Compound; Symmetry; System; Functional; Remark; Result; measured
InPtTi₆; Pm3̄; at p = 1.5 GPa; SCAN+rVV10; -; density of states within about 0.2 eV of the Fermi level 1.035 states/eV per atom; -
C₁₀H₆O₆; C2/c; at p = 1.5 GPa; rVV10; -; volume 9.1 Å³/atom; C10H6O6 (C2/c) at ambient pressure: volume = 10.47 Å³/atom (296 K, diffraction)
Br₂H₂Se₂TiZr; R3m; -; PBEsol+DMFT; -; "largest lasting moment of a d shell in the paramagnet 0.038 μB; largest instantaneous moment of a d shell 1.510 μB"; -
Rh3GaGe2; P6/mmm; -; r2SCAN; doubtful: it includes the strain energy of another functional's geometry; energy of formation -0.48 eV/atom; -
Pb4SrTe5; R-3m; -0.8% biaxial strain in the (0001) plane; HSE06; -; calculated smallest direct gap 1.474 eV; -
Cd₁₅Pt; P6̄m2; -; r²SCAN+SOC; -; calculated band gap 0.00 eV; -
InNi₃S₂Sn; R3̄m; biaxial ε∥ = +1.5%, (0001) plane; PBEsol; -; calculated band gap 0.00 eV; -
Al₄Ni₅W; P4/mmm; biaxial ε∥ = +1.5%, (001) plane; r²SCAN+SOC; -; density of states within about 0.2 eV of the Fermi level 0.591 states/eV per atom; -
Al₂Co₃PtRh₂; Pmmm; -; MACE-MPA-0 (machine-learned potential); -; bulk modulus 187 GPa; -
Ag₂S₃SeSnSr; P1; -; evGW0@r²SCAN; -; "onset of strong absorption (10 per μm) 2.875 eV; reflectance at 589 nm 21.72 %; refractive index at 589 nm 2.746; extinction coefficient at 589 nm 0.019; refractive index at 193 nm 2.343; extinction coefficient at 193 nm 1.701"; -
CSi; P3m1; -; B1WC; -; "onset of strong absorption (10 per μm) 5.647 eV; reflectance at 589 nm 19.05 %; refractive index at 589 nm 2.549; extinction coefficient at 589 nm 0.000; refractive index at 193 nm 3.766; extinction coefficient at 193 nm 0.634"; CSi (moissanite, P63mc): refractive index = 2.69 (single crystal)
Ca2MgCo2; Immm; on the lattice of Ca2MgRh2; PBEsol; -; "density of states within about 0.2 eV of the Fermi level 1.002 states/eV per atom; spin polarisation near the Fermi level -59.11 %; shear modulus (Hill average) 25.25 GPa; Young's modulus (Hill average) 62.49 GPa; largest spin moment on one atom 0.915 μB; Poisson's ratio (Hill average) 0.238"; -
SiSn; Cm; -; PBEsol; -; volume 29.0 Å³/atom; -
GeNb₂P₇Ta₂; P1; -; LDA+SOC; -; calculated band gap 0.00 eV; -
Li3AuS2; R32; -; PBEsol; doubtful; volume 21.7 Å³/atom; Li3AuS2 (Ibam): volume = 17.04 Å³/atom (153 K, diffraction)
Ba2GaTaO6; Fm-3m; -; PET-MAD-S 1.6 (machine-learned potential); -; "shear modulus (Hill average) 96.98 GPa; Young's modulus (Hill average) 243.2 GPa; elastic constant C11 260.1 GPa; elastic constant C12 116.8 GPa; elastic constant C44 118.8 GPa; Poisson's ratio (Hill average) 0.254"; -
In2Al4As5P; P3m1; -; r2SCAN; -; energy of formation -0.53 eV/atom; -
Pt2Al; Pnma; -1.2% biaxial strain in the (010) plane; PBEsol; -; "density of states within about 0.4 eV of the Fermi level 0.371 states/eV per atom; energy relative to the unstrained cell 3.902 meV/atom; mean in-plane stress, positive in tension -3.719 GPa"; -
Mn₂Ni₅Sb; I4/mmm; -; OFR2; -; "density of states within about 0.2 eV of the Fermi level 0.593 states/eV per atom; largest spin moment on one atom 3.380 μB"; -
C₅H₁₃Cl₃N₂Mg; P2₁; -; HSE06+D3; -; calculated band gap 6.96 eV; -
BiGeI₆Rb; P312; -; r2SCAN; -; hole mass (harmonic mean over directions) 6.115 m_e; -
YAlSi2; P-3m1; -; r2SCAN; -; volume 19.7 Å³/atom; -
RuW3Ni2Ag2Al8; Fmmm; -; r2SCAN; -; "density of states within about 0.4 eV of the Fermi level 0.416 states/eV per atom; shear modulus (Hill average) 72.97 GPa; Young's modulus (Hill average) 190.9 GPa; Poisson's ratio (Hill average) 0.308; longitudinal speed of sound in a polycrystal 5.497 km/s; transverse speed of sound in a polycrystal 2.897 km/s"; -
HfMo₃Se₂Te₆; P3m1; -; N12; -; density of states within about 0.4 eV of the Fermi level 0.283 states/eV per atom; -
AlRh₄Ti₅; P4/mmm; fixed Ti₅Mo₄Al cell; r²SCAN+rVV10; -; density of states within about 0.2 eV of the Fermi level 1.288 states/eV per atom; -
MnNa₂Se₄Si; P4̄; biaxial ε∥ = +0.5%, (100) plane; MACE-MPA-0+D3(BJ) (machine-learned potential); doubtful: the cells may differ in a second way, such as a distortion that only some of them made, so their differences needn't come from the stated change; "energy relative to the unstrained cell -7.008 meV/atom; mean in-plane stress, positive in tension 0.659 GPa"; -
CuO₃Y; R3̄c; -; PBEsol+DMFT; -; "largest lasting moment of a d shell in the paramagnet 0.129 μB; largest instantaneous moment of a d shell 0.949 μB; mass enhancement of the quasiparticles 1.346"; -
C₂KO₂Rb; Cmcm; under uniaxial strain of +3% in the [010] direction, other dimensions fixed; CHGNet 0.3.0 (machine-learned potential); -; "energy relative to the unstrained cell 2.762 meV/atom; uniaxial stress, positive in tension 1.463 GPa"; -
F₆PtTl₂; P3̄m1; uniaxial strain ε = +3% along [11̄00]; N12; -; median energy of the optical transitions 6.586 eV; -
Fe₄Ni₃Pt; C2; -; r2SCAN; -; volume 12.0 Å³/atom; -
BeRbSb; P6₃/mmc; -; PBEsol; -; mean electron mass 0.35 m_e; -
K2NiF4-type Ca₂GeO₄; -; -; revTPSS; -; calculated smallest direct gap 3.829 eV; -